DFT results

At the WC level, the (001) surface of TiSi2-type TiGe2 (10.9-Å-thick slab) shows a workfunction of 4.0 eV.

According to DFT-PBE, a 2D sheet of TiSnSe4 has a workfunction of 5.8 eV.

According to DFT-PBE, the (010) surface of MoP2 in Cmc21 (22.3 Å film) has a workfunction of 4.8 eV.

According to DFT-PBE, the (100) surface of SrPdZnSi2 in I-4m2 (8.5 Å film) has a workfunction of 3.8 eV.

According to DFT-r2SCAN, the (001) surface of wilkmanite (Ni3Se4) (5.3-Å-thick slab) has a workfunction of 5.4 eV.

According to DFT (LDA), the (0001) surface of C40 VSi2 (8.5-Å-thick slab) (remark: doubtful) has a workfunction of 4.4 eV. In the lab, VSi2 (P6222) shows a work function of 3.2 eV (298 K).

At the DFT-PBE level, the (110) surface of AuPt in P4/mmm (9.9 Å film) shows a workfunction of 5.6 eV.

According to DFT-PBE, the (110) surface of RhPtAl2 in P4/mmm (4.4-Å-thick slab) has a workfunction of 4.9 eV.

According to DFT-PBEsol, the (001) surface of rock-salt TaC in Fm-3m (8.9 Å film) has a workfunction of 3.8 eV. When it is measured, the work function is 4.3 eV ((001) face, experiment quoted from Aizawa).

According to DFT-r2SCAN, a thin film exposing the (100) face of WIr (approximately 11 Å thick) has a workfunction of 5.1 eV.

At the DFT (LDA) level, the (100) surface of Te in Cmmm (6.8-Å-thick slab) (remark: doubtful) shows a workfunction of 4.9 eV. Measurements on Te (P3121) find a work function of 4.7 eV (polycrystal, preferred literature value).

According to DFT-PBEsol, the (001) surface of V2NbTa2C5 in Immm (15.3-Å-thick slab) has a workfunction of 4.2 eV.

According to DFT-PBE, the (10-10) surface of NiMoP2 in P63/mmc (8.7-Å-thick slab) has a workfunction of 4.9 eV.

At the DFT-PBE level, the (11-20) surface of LiGeSi in R3m (9.7-Å-thick slab) shows a workfunction of 4.3 eV.

At the DFT-PBE level, the (11-20) surface of Ti2C in R-3m (7.7 Å film) shows a workfunction of 3.1 eV.

At the DFT (LDA) level, the (100) surface of GaAl2N2As in I-4m2 (5.1 Å film) shows a workfunction of 4.2 eV.

According to DFT-r2SCAN, the (11-20) surface of AgCu2Sn in P-6m2 (4.1-Å-thick slab) (remark: doubtful) has a workfunction of 4.3 eV.

According to DFT-PBE, the (110) surface of L10 MnGa in P4/mmm (11.5-Å-thick slab) has a workfunction of 4.5 eV.

At the DFT-PBE level, the (11-20) surface of RhCo2 in P-3m1 (5.2 Å film) shows a workfunction of 4.5 eV.

At the DFT-PBE level, the (11-20) surface of WSiC2 in P63mc (7.8-Å-thick slab) shows a workfunction of 4.6 eV.

According to optB86b-vdW, the neutral point defect V_Ti in a sheet of HfTiS4 (supercell size: 36 atoms) has a workfunction of 6.6 eV.

According to DFT-PBE, the (110) surface of NiCu in C2/m (4.8 Å film) has a workfunction of 4.3 eV.

According to WC, a (10-10) film of Re3Co (about 9 Å thick, with W for the outermost Re) has a workfunction of 4.3 eV.

According to DFT-PBEsol, the (110) surface of Heusler FeCo2Si (7.8-Å-thick slab) has a workfunction of 5.0 eV.